Simulation summary

Crystal  Space group  System  Functional  Remark  Result  experimental value
ordered PbSi0.5Ge1.5  P3m1, no. 156  -  PET-OMat-S (machine-learned potential)  -  bulk elastic modulus 44 GPa  -
W3CP2  R32  -  PET-OMat-S (machine-learned potential)  -  lowest ω_opt(Γ) (< 0 if imaginary) 120.9 cm⁻¹  -
Ag3Co  Pmmm, no. 47  -  DFT-PBE  -  atomic volume 16.4 Å3/atom  -
alpha-LiBO2  -  -0.5% equibiaxial strain in (001)  GLLB-SC  -  calculated direct gap E_g,dir 9.667 eV  unstrained LiBO2 (P21/c): optical gap = 7.56 eV (vacuum-UV transmission cutoff)
ZrSi  Cmmm  -  DFT-PBEsol  -  unit-cell edge length a 3.887 Å; cell length b 4.669 Å; cell parameter along the c axis 3.848 Å; mass per unit volume 5.673 g/cc; average distance from each atom to its closest neighbor 2.735 Å  ZrSi (B27 orthorhombic, Pnma): density = 5.56 g/cm³
Ga2CdS4  Fd-3m, no. 227  -  DFT (LDA)  -  formation energy per atom -0.72 eV atom⁻¹  -
AlZr2S3  P-3m1, no. 164  under 0.5 GPa  DFT-PBE  -  calculated band gap 0.00 eV  -
zinc-blende GaSb  F-43m  -  DFT-r2SCAN  -  melting temperature 1083 K  melting point = 712 °C, or 985 K (cubic)
TaWMo2Se8  -  sheet  DFT-PBE  -  average distance from each atom to its closest neighbor 2.555 Å; distance between the outermost atomic planes 3.361 Å; unit-cell edge length a 6.728 Å; cell length b 11.65 Å; ⟨d_NN⟩ (W site, 6-fold coordination) 2.553 Å  -
ordered In0.5Ga0.5S0.5Se0.5  P-6m2, no. 187  -  optB88-vdW  -  calculated band gap 0.55 eV  -
hexagonal WO3  P6/mmm, no. 191  -  PET-OMAD-S (machine-learned potential)  -  arithmetic mean of the Voigt and Reuss shear moduli 111.2 GPa; Hill-averaged Young's modulus 275.7 GPa; relative energy E_rel (reference: P-421m structure) 23.93 meV atom⁻¹; Poisson's ratio from the Hill-averaged bulk and shear moduli 0.240; longitudinal sound speed in the polycrystalline material 7.128 km/s; transverse wave speed c_T in a polycrystalline solid 4.169 km/s  -
ordered Hg0.5Zn0.5Se0.5Te0.5  R3m, no. 160  -1.2% equibiaxial strain in (0001)  DFT-PBE  -  unit-cell edge length a 4.348 Å; cell parameter along the c axis 21.62 Å; mass per unit volume 6.652 g/cc; average distance from each atom to its closest neighbor 2.576 Å; minimum first-shell distance around Se 2.467 Å; distance from Se to its farthest first-shell neighbor 2.703 Å  -
ordered PbHf0.5Ti0.5O3  P4mm, no. 99  -  GW (G0W0@PBE)  doubtful: differences from other cells or methods may come from unequal k-meshes, smearings or other settings  calculated direct gap E_g,dir 3.557 eV  -
Sn2NBr  -  2D sheet  DFT-PBEsol  -  average distance from each atom to its closest neighbor 2.367 Å; distance between the outermost atomic planes 8.471 Å; unit-cell edge length a 3.620 Å; cell length b 4.614 Å; mean first-shell distance ⟨R⟩ for the Sn site 2.232 Å  -
VWC2  Pmm2, no. 25  -  PET-MAD-S 1.6 (machine-learned potential)  -  formation energy per atom -0.30 eV atom⁻¹  -
Fe7Ge4  P-6m2  +0.5% biaxial strain in the (11-20) plane  DFT-PBE  -  atomic volume 13.0 Å3/atom  -
MoLiInO4  Cm, no. 8  -  DFT-PBEsol  -  mass per unit volume 3.733 g/cc; average distance from each atom to its closest neighbor 1.871 Å; unit-cell edge length a 14.54 Å; cell length b 6.088 Å; cell parameter along the c axis 5.901 Å; ∠(a, c) of the conventional cell 106.3 deg  -
NiLa2S4  I4/mmm, no. 139  -  DFT-HSE06  -  maximum atom-resolved spin moment 0.625 μ_B  -
ZrTiSi4  F222  +2% uniaxial strain along [001]  PET-MAD-S 1.6 (machine-learned potential)  -  strain-induced change in total energy 4.719 meV atom⁻¹; applied uniaxial stress (σ > 0 for tension) 4.834 GPa  -
Ag3Ni2Sr  P6/mmm, no. 191  +0.5% equibiaxial strain in (0001)  DFT (LDA)  doubtful  near-Fermi-level density of states (DOS, window half-width ≈ 0.2 eV) 0.561 states/eV per atom  -
HfSi3O8  R3m  -  DFT (LDA)  -  atomic volume 19.5 Å3/atom  -
HfPbGeSiO8  P2  -  DFT-PBE  -  formation energy per atom -2.02 eV atom⁻¹  -
ordered Sn0.5Ge0.5S0.25Se0.75  Pm, no. 6  +2.4% uniaxial deformation along [100]  GW (G0W0@PBEsol)  -  calculated direct gap E_g,dir 1.183 eV  -
ordered Mg0.25Zn0.75O  P3m1, no. 156  -2.4% equibiaxial strain in (11-20)  rigid-ion Morse (force field)  -  atomic volume 11.5 Å3/atom  -
NbKO3  P4mm, no. 99  -1.5% uniaxial deformation along [110]  r²SCAN+D3(BJ)-ATM  -  atomic volume 12.8 Å3/atom  unstrained NbKO3 (P4mm): volume = 12.98 Å³/atom (diffraction)
AgF  Pm-3m  -  PET-OMat-S (machine-learned potential)  without LO-TO splitting  highest optical phonon frequency at Γ 124 cm⁻¹  AgF (NaCl structure, Fm-3m): zone-centre TO phonon = 5.1 THz
rhombohedral Sb  R-3m  -  rSCAN  -  calculated band gap 0.00 eV  Sb (amorphous): band gap = 0.1 eV
Sr2NbTiO6  P4/mmm  +1% uniaxial strain along [001]  DFT-PBE  -  calculated band gap 0.00 eV  -
Mo2Ti2CN  I-4m2, no. 119  +2.4% equibiaxial strain in (100)  DFT-PBE  -  atomic volume 13.2 Å3/atom  -
rocksalt BeS  -  -  DFT (LDA)  doubtful: it includes the strain energy of another functional's geometry  energy difference ΔE with respect to the zincblende phase 429.3 meV atom⁻¹  -
NiPd3FeMn3  Imm2, no. 44  +1.5% uniaxial deformation along [100]  DFT-PBEsol  not the ground state  atomic volume 13.5 Å3/atom  -
Sr2ZrTiO6  Fm-3m  -  LAK  -  atomic volume 13.4 Å3/atom  -